Au₂ZrAl (space group Fm3̄m, no. 225), face: (1 1 1) by r²SCAN, with faces that a learned potential relaxed and DFT didn't => energy of formation of a 5 nm nanocrystal based on surface slabs optimised with an ML potential instead of DFT -0.350 eV/atom
K4CdBeO4 (space group I222), neutral Cd vacancy by r2SCAN => change in net magnetic moment per vacancy 2 Bohr magnetons
sodium hexachlorostannate (space group P3̄1m, no. 162) by TASK => excess of the minimum direct energy gap over Eg (DFT, TASK functional) 0.02 eV
HgZn₂F₆ (space group Pbcn, no. 60) by HSE06 => calculated minimum direct band gap 4.31 eV
platinum dioxide (space group P6₃mc, no. 186) by r²SCAN+D4 => sliding energy barrier 2.70 meV/Å^2
CsCl-type iron monosilicide by PBE => formation energy per atom -0.48 eV/atom; vs measured: FeSi (P213): formation enthalpy = -19.2 kcal/mol (298 K, listed as formation energy)
thorium oxytelluride (space group P4/nmm, no. 129) by r²SCAN+rVV10 => formation energy per atom -2.93 eV/atom
SrY₂S₄ (space group Fd3̄m, no. 227) by HSE06 => calculated minimum direct band gap 3.62 eV; vs measured: SrY2S4 (orthorhombic, Pnma): band gap = 3.1 eV
RhGeAs (space group Pmn21), (110) surface by RPBE => RPBE energy barrier for dissociative chemisorption of H₂(g) 0.17 eV, ETS for H₂ dissociation in RPBE 0.10 eV, RPBE dissociative adsorption energy of H₂ (adjacent fragments) 0.06 eV
AgIn5S8 (space group F-43m) by r2SCAN => net spin moment 0.00 Bohr magnetons per atom
BaAsO₂I (space group Cmcm, no. 63) by HSE06 => calculated band gap Eg 3.80 eV
YSnSbO6 (space group P-31c) by r2SCAN => formation energy per atom -2.35 eV/atom
beta-lithium nitride by r²SCAN+rVV10 => formation energy per atom -0.46 eV/atom; vs measured: Li3N (P6/mmm): formation enthalpy = -166.1 kJ/mol (powder, high-temperature oxide melt drop solution calorimetry)
Ge grown at 700 °C and doped with Al to 10^20.02 cm⁻³ by HSE (25% exact exchange in Si, 33% in Ge) defect energies with mass action => log10 of the hole concentration in cm⁻³ 20.02, log₁₀ solid solubility (cm⁻³) 20.46, dopant supersaturation -0.261 eV
Pd₂Ga (space group Pnma, no. 62) by r2SCAN => volume per atom 14.6 Å3/atom; vs measured: volume = 14.54 Å³/atom (diffraction)
monoclinic GaAlO₃ (space group C2/m, no. 12) by a fit to the RPA's screening (on r²SCAN's bands) => inverse screening length 1.47 Å⁻¹
PtCd (space group P4/mmm, no. 123), (100) facet by PBE => E_surf 1.11 J/m2
CoIrZnGa (space group F4̄3m, no. 216) by r2SCAN => volumetric mass density 12.65 g/cm^3, decomposition energy (negative if stable) 78 meV/atom, cohesive energy (E_coh) 4.27 eV/atom, total DOS at the Fermi energy 0.32 per eV per atom
ScPtIn (space group P6̄2m, no. 189) by r2SCAN => volume per atom 19.4 Å3/atom
CuThNTe (space group P4/nmm, no. 129) by r²SCAN+rVV10 => formation energy per atom -1.34 eV/atom
ZrBi (space group Cmcm, no. 63), (010) facet by r2SCAN => workfunction 4.33 eV
K2ThO3 (space group C2/m) by r2SCAN => hydrogenic donor ionization energy ED 65.12 meV, effective donor Bohr radius aD 8.5 angstrom, ε_static (point-charge screening) 13.4
diamond (111) with mixed Cl/F/H termination (1/3 ML each) under +2.5% strain by HSE06 => depth of the valence band maximum below the vacuum level 6.81 eV, electron affinity 1.65 eV
ZrGeTe (space group I4/mmm, no. 139) by r2SCAN => volume per atom 26.9 Å3/atom; vs measured: ZrGeTe (P4/nmm): volume = 21.42 Å³/atom (diffraction)
Hf₃Rh₄HgCd (space group I4mm, no. 107) by r²SCAN+rVV10 => net spin moment 0.00 Bohr magnetons per atom
Nd₃N₂SeBr (space group Pnma, no. 62) by r²SCAN+rVV10 => volumetric mass density 6.04 g/cm^3, decomposition energy (negative if stable) 97 meV/atom
LiMgI3 (space group P-31m) by a fit to the RPA's screening (on r²SCAN's bands) => inverse screening length 1.15 Å⁻¹
neptunium trioxide (space group P4/mmm, no. 123) by r2SCAN => formation energy per atom -2.72 eV/atom
Na₄BaO₃ (space group R3̄, no. 148) by r2SCAN => formation energy per atom -1.66 eV/atom
NaSrAlTeO₆ (space group I4̄, no. 82) by r2SCAN => calculated minimum direct band gap 2.40 eV
PdPtCu (space group C2/m) by r2SCAN => bulk modulus B 206 GPa
NaZn3AlS5 (space group Pmn21) by r²SCAN+rVV10 => formation energy per atom -1.12 eV/atom